First-principles data

compound & symmetry & case & expt. & theory & remark & result \\
\hline
K4Pd(PO4)2 & C2/m & - & - & DFT-HSE06 & - & net spin moment 0.00 μB/atom \\
sudburyite (PdSb) & P63/mmc & - & volume 20.10 Å³/atom (diffraction) & r2SCAN+rVV10 & - & cell volume per atom 20.4 Å³ per atom \\
CsSiTe2 & P42/nmc & - & - & DFT-r2SCAN & - & B_0 6 GPa \\
cesium zirconium oxide Cs4Zr5O12 & #164 & - & - & r2SCAN+rVV10 & - & B_0 98 GPa \\
Pa3Si & I4/mmm & - & - & DFT-r2SCAN & - & ρ 13.79 g/cm^3; formation energy ΔE_cp relative to the most competing phases 42 meV atom⁻¹; cohesive energy (E_coh) 6.23 eV atom⁻¹; D(E_F) 1.24 per eV per atom \\
BaCu2O2 & I41/amd & face: (1 1 6) & - & DFT-r2SCAN & - & {116} Wulff area fraction 20 % \\
Cs5Rb10Cu15SbO4(AsO4)9(150) & #8 & - & - & DFT-r2SCAN & may be polar & specific surface energy 0.51 J m⁻² \\
chromium zirconium oxide Cr2ZrO8 & #31 & - & - & DFT-HSE06 & - & computed bandgap 3.60 eV \\
Cs5K3BaTi2O9 & #2 & - & - & DFT-r2SCAN & - & cell volume per atom 22.9 Å³ per atom \\
BiB2Se4 & #126 & - & - & r2SCAN+rVV10 & - & cell volume per atom 22.2 Å³ per atom \\
TlAg16Ga7B8O32 & P1 & - & - & r2SCANh & - & computed bandgap 1.45 eV \\
CaMgBe4N4 & P-3m1 & - & - & DFT-r2SCAN & - & net spin moment 0.00 μB/atom \\